[DFT (PBEsol)] hexagonal RbIBr2 (P6_3/mmc, hexagonal) (remark: without LO-TO splitting): highest optical phonon frequency at Γ = 207 cm^-1
[MACE-MPA-0 (machine-learned potential)] CaCuO2 (P4/mmm) (remark: without LO-TO splitting): highest optical phonon frequency at Γ = 565 cm^-1; vs experimental value: CaCuO2 (infinite-layer, P4/mmm): highest zone-centre phonon 573 cm⁻¹ (film, 300 K, infrared reflectivity)
[DFT (PBEsol)] MoNbAl2 (P4/mmm) (remark: without LO-TO splitting): highest optical phonon frequency at Γ = 347 cm^-1
[hybrid DFT (HSE06)] orthorhombic PtPd2Cu (Cmmm, orthorhombic) (remark: without LO-TO splitting): highest optical phonon frequency at Γ = 242 cm^-1
[PET-OMAD-S (machine-learned potential)] tetragonal BeCd2STe2 (I-4m2, tetragonal) (remark: without LO-TO splitting): highest optical phonon frequency at Γ = 455 cm^-1
[HSE06+D3(BJ)] monoclinic BaBi2O4 (C2/m, monoclinic), (100) plane strained biaxially by +2.4%, remaining dimensions unchanged (remark: without LO-TO splitting): highest optical phonon frequency at Γ = 688 cm^-1
[PET-OMAD-S (machine-learned potential)] monoclinic Sc6Sn2SiTe3 (C2/m, monoclinic), at 0.5 gigapascals (remark: without LO-TO splitting): highest optical phonon frequency at Γ = 317 cm^-1
[hybrid DFT (HSE06)] tetragonal Cd2Zn3Te5 (I-4m2, tetragonal), strained +1.2% in shear between [100] and [001] (remark: without LO-TO splitting): highest optical phonon frequency at Γ = 191 cm^-1